{"compound": "hexagonal RbFeCl3", "space_group": "P63/mmc", "system": "(0001) biaxial strain, ε∥ = +2%, ε⊥ = 0", "method": "r2SCAN meta-GGA", "largest single-site spin moment (m_max) [μ_B]": 3.549, "strain energy [meV atom⁻¹]": 2.687, "avg. in-plane stress (+ = tension) [GPa]": 0.799, "expt.": "unstrained RbFeCl3 (P63/mmc): ordered moment 2 μB (for Fe, 1.6 K, neutron powder diffraction)"}
{"compound": "trigonal ordered ZnS0.5Se0.5", "space_group": "P3m1", "system": "(0001) in-plane biaxial strain of -1.5%", "method": "PET-OMat-S (machine-learned potential)", "strain energy [meV atom⁻¹]": 4.096, "avg. in-plane stress (+ = tension) [GPa]": -2.035}
{"compound": "orthorhombic ordered Zr0.5Ti0.5O2", "space_group": "Cmmm", "system": "(001) in-plane biaxial strain of +1%", "method": "PET-OMAD-S+D3(BJ) (machine-learned potential)", "average volume per atom [Å³ per atom]": 11}
{"compound": "trigonal La5YO9", "space_group": "P3m1", "system": "(11-20) in-plane biaxial strain of +0.75%", "method": "DFT (PBE)", "strain energy [meV atom⁻¹]": 0.743, "avg. in-plane stress (+ = tension) [GPa]": 1.039}
{"compound": "alpha-mercury sulfide", "system": "(0001) in-plane biaxial strain of -2%", "method": "DFT-LDA", "computed direct gap Eg,dir [eV]": 0.888, "expt.": "unstrained HgS (P3121): band gap 2.0 eV (red form)"}
{"compound": "titanium dioxide-II", "method": "HSE06 hybrid DFT", "computed direct gap Eg,dir [eV]": 4.252, "expt.": "TiO2 (anatase, I41/amd): smallest direct gap 3.5 eV"}
{"compound": "gallium telluride", "system": "2D slab", "method": "MS2", "conduction-band effective mass [mₑ]": 0.28}
{"compound": "trigonal ordered W0.5Mo0.5Te2", "space_group": "P-3m1", "system": "(0001) in-plane biaxial strain of +1.5%", "method": "HSE06@PBE", "computed direct gap Eg,dir [eV]": 1.321}
{"compound": "MoSeTe", "system": "sheet, +0.75% uniaxial strain in its plane, at right angles to a shortest lattice vector", "method": "revPBE", "conduction-band effective mass [mₑ]": 0.59}
{"compound": "monoclinic Co2Ag3Cu", "space_group": "P2/m", "system": "+1.5% shear, axes [100] and [010]", "method": "DFT (PBEsol)", "magnetic moment [μB per atom]": 0.6}
{"compound": "trigonal ordered In0.25Ga0.75Se", "space_group": "P3m1", "system": "lattice fixed to that of InGa3S4", "method": "r2SCAN meta-GGA", "conduction-band effective mass [mₑ]": 0.39}
{"compound": "L12 Cu3Au", "space_group": "Pm-3m", "method": "DFT-LDA", "average volume per atom [Å³ per atom]": 12, "expt.": "volume 13.08 Å³/atom (diffraction)"}
{"compound": "WO3", "space_group": "Pm-3m", "system": "-3% uniaxial strain along [110]", "method": "vdW-DF-C09", "remark": "doubtful", "conduction-band effective mass [mₑ]": 0.22, "expt.": "unstrained WO3 (P21/c): electron mass 0.9 m_e (298 K, approximate value)"}
{"compound": "monoclinic GST", "space_group": "Cm", "system": "(001) in-plane biaxial strain of +3%", "method": "rev-vdW-DF2", "average volume per atom [Å³ per atom]": 34}
{"compound": "rock-salt cadmium sulphide", "method": "DFT (PBE)", "mean electronic dielectric constant ε∞": 9.139, "orientationally averaged refractive index in the long-wavelength limit": 3.023, "ne − no": 0.000, "expt.": "CdS (P63mc): refractive index 2.32, size of the birefringence 0.018 (single crystal, at 650 nm); CdS (wurtzite, P63mc): electronic permittivity 5.2 (298 K)"}
{"compound": "monoclinic HfW3Si3Ge", "space_group": "Pm", "method": "MACE-MPA-0 (machine-learned potential)", "remark": "without LO-TO splitting", "highest optical phonon frequency at Γ [cm⁻¹]": 408}
{"compound": "orthorhombic BaSr2Ru3O9", "space_group": "Cmmm", "system": "(100) in-plane biaxial strain of -3%", "method": "SevenNet-l3i5 (machine-learned potential)", "average volume per atom [Å³ per atom]": 13}
{"compound": "orthorhombic TaSbO5", "space_group": "Cmmm", "method": "DFT (PBE)", "computed direct gap Eg,dir [eV]": 0.203}
{"compound": "rhombohedral NaAg4As2", "space_group": "R-3m", "method": "SevenNet-0 (machine-learned potential)", "remark": "without LO-TO splitting", "highest optical phonon frequency at Γ [cm⁻¹]": 145}
{"compound": "hexagonal ScNi5", "space_group": "P6/mmm", "system": "[0001] axis strained by -2.4%, remaining dimensions unchanged", "method": "DFT (PBE)", "magnetic moment [μB per atom]": 0.2}
{"compound": "PtReSe4", "space_group": "P3m1", "method": "DFT (PBEsol)", "magnetic moment [μB per atom]": 0.2}
{"compound": "cubic niobium phosphide", "space_group": "Fm-3m", "method": "MACE-MPA-0 (machine-learned potential)", "average volume per atom [Å³ per atom]": 15}
{"compound": "rhombohedral ordered CoGe0.25Si0.75", "space_group": "R3", "method": "GFN1-xTB (tight binding)", "frequency of the lowest Γ-point optical mode (negative values denote imaginary frequencies) [cm⁻¹]": 142.7}
{"compound": "monoclinic ordered Hf0.5Zr0.5GeO4", "space_group": "Cm", "method": "DFT (PBEsol)", "vt (polycrystal) [km s⁻¹]": 3.145, "elastic-constant Debye temperature TD [K]": 451.9}